Task: estimate the SCAN result for InAlSbAs [P3m1] (1 + 1 superlattice).
Answer: calculated bandgap 0.0 eV

Task: estimate the optB88-vdW result for In₂NAs [P4̄m2].
Answer: calculated bandgap 0.0 eV

Task: estimate the PBE+D3(BJ) result for a two-dimensional structure of PbI₂ (untwisted bilayer, I over a subsurface I site of the other layer).
Answer: calculated bandgap 2.4 eV

Q: What does HSE06@PBE give for ordered Mo₀.₅W₀.₅S₁.₅Se₀.₅ [P3m1] (2:2 superlattice)?
A: The calculated bandgap is 1.2 eV.

Q: What does HSE06@PBE give for ZrSnHf2O8 [Cmmm] (1 + 1 superlattice)?
A: The calculated bandgap is 4.5 eV.

Task: estimate the DFT-HSE06 result for a sheet of TiSe2 (two layers, parallel, Se over Se).
Answer: calculated bandgap 1.1 eV

Q: What does DFT-HSE06 give for a two-dimensional structure of GeC (bilayer, 0° twist, C atop C)?
A: The calculated bandgap is 2.1 eV.

Task: estimate the DFT-PBE result for PdAg [Pmmm] (3:3 superlattice).
Answer: calculated bandgap 0.0 eV

Q: What does GW (G0W0 from LDA) give for BiNaSe₂ [P3m1]?
A: The calculated bandgap is 1.6 eV.

Task: estimate the HSEsol result for a two-dimensional structure of ScInSTe₂ (bilayer, parallel stacking, S over In).
Answer: calculated bandgap 0.6 eV

Task: estimate the DFT-PBEsol result for a two-dimensional structure of CdI₂ (2L, θ = 180°, I aligned over a deeper I atom).
Answer: calculated bandgap 2.2 eV

Task: estimate the HSE06@PBE result for PdBrCl [Cc] (1:1 superlattice).
Answer: calculated bandgap 2.0 eV

Q: What does PBE+rVV10L give for a two-dimensional structure of ordered In₀.₅Ga₀.₅S (double layer, interlayer rotation 180°, S–S eclipsed across the interface)?
A: The calculated bandgap is 1.5 eV.

Task: estimate the DFT-HSE06 result for a two-dimensional structure of ordered InTe₀.₅Se₀.₅ (bilayer, parallel stacking, Se over Te).
Answer: calculated bandgap 1.6 eV

Q: What does HSE06@PBE give for ordered Sr₀.₅Ba₀.₅HfO₃ [P4/mmm]?
A: The calculated bandgap is 5.5 eV.

Task: estimate the HSE06@PBE result for LuCsSeS [P2/m] (1:1 superlattice).
Answer: calculated bandgap 2.8 eV

Task: estimate the DFT-PBE result for CoIrAl2 [P4/mmm].
Answer: calculated bandgap 0.0 eV

Q: What does PBE+D3(BJ) give for a two-dimensional structure of InS (bilayer, parallel stacking, S over In)?
A: The calculated bandgap is 1.4 eV.

Q: What does DFT-PBE give for ordered Zr₀.₅Hf₀.₅O₂ [Cmmm]?
A: The calculated bandgap is 3.6 eV.

Q: What does DFT-PBEsol give for SnTaC₂ [P3m1] (2:2 superlattice)?
A: The calculated bandgap is 0.0 eV.

Task: estimate the HSEsol result for a two-dimensional structure of GeSb₂STe₃ (bilayer, 0° twist, Te atop Te) (remark: doubtful: the step to a band edge, which was taken from another method's bands, may not hold here).
Answer: calculated bandgap 0.0 eV

Task: estimate the WC result for Bi2FeRuO6 [R3] (1 + 1 superlattice).
Answer: calculated bandgap 0.0 eV

Task: estimate the DFT-HSE06 result for MnCdO₂ [P3m1] (remark: not the ground state).
Answer: calculated bandgap 0.0 eV

Q: What does DFT-r2SCAN give for Pb4GeCSn2 [P3m1] (1 + 1 superlattice)?
A: The calculated bandgap is 0.0 eV.

Task: estimate the HSE03 result for AgAuTl2O4 [P-6m2].
Answer: calculated bandgap 0.0 eV

Q: What does DFT (LDA) give for ZrNbCN [P4/mmm] (1 + 1 superlattice)?
A: The calculated bandgap is 0.0 eV.

Q: What does DFT-PBEsol give for AgNaSe [P4/nmm]?
A: The calculated bandgap is 0.0 eV.

Q: What does GLLB-SC give for Mg2ZnCdHg2Te6 [Pmn21] (2 + 2 superlattice)?
A: The calculated bandgap is 1.3 eV.

Experiment gives Ta2SrLi2O7 (I4/mmm) a band gap of 3.9 eV (powder, diffuse reflectance).
Q: What does DFT-PBE give for Ta₂SrLi₂O₇ [I4/mmm]?
A: The calculated bandgap is 2.2 eV.

Q: What does PBE0@PBE give for In2GaAlAs2P2 [Pmm2] (1 + 1 superlattice)?
A: The calculated bandgap is 2.3 eV.

Task: estimate the DFT-HSE06 result for a two-dimensional structure of WSTe (bilayer, parallel stacking, S over W).
Answer: calculated bandgap 0.5 eV

Task: estimate the WC result for infinite-layer CoSrO₂.
Answer: calculated bandgap 0.0 eV